Simulation summary

Formula, Symmetry, System, measured, Functional, Remark, Result
W2MoHfSi4, Pmmm, -, -, PBEsol, -, formation energy -0.09 eV atom⁻¹
Ga4Ti3, Immm, -, -, r2SCAN, -, longest Ga bond length in the first coordination shell 3.071 angstrom
Co2Fe4Ti7, C2/m, at 12 GPa, -, PBEsol, -, average volume per atom 12.3 Å³ per atom
In6CoMn5, Immm, -, -, SevenNet-0 (machine-learned potential), -, Hill-averaged shear modulus GH 26.43 GPa; Young's modulus E in the Hill approximation 69.27 GPa; VRH Poisson's ratio 0.310; polycrystalline longitudinal sound velocity 3.637 km s⁻¹; aggregate shear-wave velocity VS 1.907 km s⁻¹; Debye temperature from elastic constants 236.0 K
AgTaO3, C2/m, at 6 GPa, AgTaO3 (R3c) at ambient pressure: volume 12.10 Å³/atom (diffraction), CHGNet 0.3.0 (machine-learned potential), -, average volume per atom 13.0 Å³ per atom
Ga5AgRu4, P4/mmm, -, -, PBEsol, -, lowest ω_opt(Γ) (< 0 if imaginary) 51.17 cm^-1
Fe5Mn2Ti, I4/mmm, -, -, r2SCAN, doubtful, cell parameter a 3.578 angstrom; c-axis lattice parameter 16.37 angstrom; ρ 6.923 g/cc; mean nearest-neighbor separation 2.530 angstrom; distance from manganese to the closest atom in its first coordination shell 2.531 angstrom; longest Mn bond length in the first coordination shell 2.730 angstrom
In2Si, Fm-3m, -, -, WC, without LO-TO splitting, highest phonon wavenumber at q = 0 (without LO–TO splitting) 179 cm^-1
In2Sr2S5, Ima2, -, -, B1WC, -, computed Eg^dir 1.448 eV
Mo3C2, Cmcm, -, -, HISS, -, density of states within about 0.2 eV of the Fermi energy 0.272 states/eV per atom
B4NP2As, P3m1, at 10 GPa, -, r2SCAN0, -, average volume per atom 10.1 Å³ per atom
AgNa2F3, P-3m1, -, -, RPA@r2SCAN, -, formation energy -2.32 eV atom⁻¹
Ir2YGe2, P4/nmm, -, -, PBEsol, -, elastic stiffness coefficient c33 261.8 GPa; elastic stiffness coefficient c44 53.62 GPa; VRH Poisson's ratio 0.364; polycrystalline longitudinal sound velocity 4.588 km s⁻¹; aggregate shear-wave velocity VS 2.119 km s⁻¹; Debye temperature from elastic constants 273.8 K
CsPH, P1, -, -, PBEsol, -, Debye temperature from elastic constants 105.4 K
NiCoHfSi3, R3m, +0.5% biaxial strain in the (0001) plane, -, PET-OMat-S (machine-learned potential), -, average volume per atom 14.7 Å³ per atom
Nb2FeCa3O9, P-3m1, at 3 GPa, -, LDA, "doubtful: the run may have ended in a false, metastable or unconverged electronic or spin state", density of states within about 0.4 eV of the Fermi energy 0.180 states/eV per atom; spin polarization near the Fermi level -61.25 %; max. atomic spin moment ms 3.556 Bohr magnetons
SnZn8Sr4GeSi6, I-42m, at 2.5 GPa, -, PBEsol, -, average volume per atom 18.8 Å³ per atom
VAl3C2P2, P-3m1, -, -, PET-MAD-S 1.6 (machine-learned potential), -, formation energy -0.24 eV atom⁻¹
AlHf3, Pm-3n, -, -, PET-OMat-S (machine-learned potential), -, formation energy -0.16 eV atom⁻¹
Ca4K4AsP3, Pmm2, -, -, HSE06, -, average volume per atom 32.0 Å³ per atom
Ga4SbBi3, R3m, -, -, r2SCAN, -, average volume per atom 31.2 Å³ per atom
PdCo2TiSi4, Pm, -, -, r2SCAN, -, formation energy -0.35 eV atom⁻¹
SrInAlF6, P312, -, -, PET-MAD-S 1.6 (machine-learned potential), -, formation energy -3.47 eV atom⁻¹
PtCo3, I4/mmm, -3% uniaxial strain along [001], -, PBEsol+DMFT, -, maximum PM-phase persistent d-shell moment 0.909 Bohr magnetons; largest unscreened (instantaneous) d-shell local moment 1.668 Bohr magnetons; m*/m_band 2.338
beta-ZrSi, -, -1% uniaxial strain along [001], "unstrained ZrSi (B27, Pnma): band gap 0 eV (metallic, no gap)", HSE06, -, computed Eg 0.00 eV
RuSc6Te2, P-62m, -, -, rSCAN, "doubtful: the cells may differ in a second way, such as a distortion that only some of them made, so their differences needn't come from the stated change", density of states within about 0.2 eV of the Fermi energy 0.987 states/eV per atom
antifluorite Li2Se, Fm-3m, -, -, MACE-MPA-0 (machine-learned potential), -, bulk modulus K 36 GPa
Sn2Pd2Au, Pmma, -, -, LDA, -, density of states within about 0.2 eV of the Fermi energy 0.380 states/eV per atom
4H-Ge, P63/mmc, +2% uniaxial strain along [0001], "unstrained Ge (Fd-3m): volume 22.64 Å³/atom (298 K, diffraction)", LDA, -, average volume per atom 22.9 Å³ per atom
AuRhGeS4, Imma, -, -, SCAN+rVV10, -, computed Eg^dir 0.812 eV
TaNbS4, R3m, -, -, HISS+SOC, -, computed Eg 0.00 eV
HfZr4SiN2, P-6m2, -1.2% biaxial strain in the (0001) plane, -, HSE12s, -, density of states within about 0.2 eV of the Fermi energy 0.509 states/eV per atom